Within r2SCAN, rhombohedral OsBeB3 [R3m, #160] is found to have a volume of 8 Å³ per atom.
As measured, CsTaB2O6 (Pmn21) has a volume of 14.41 Å³/atom (diffraction). Within r2SCAN, monoclinic CsTaB2O6 [C2/m, #12] is found to have a volume of 15 Å³ per atom.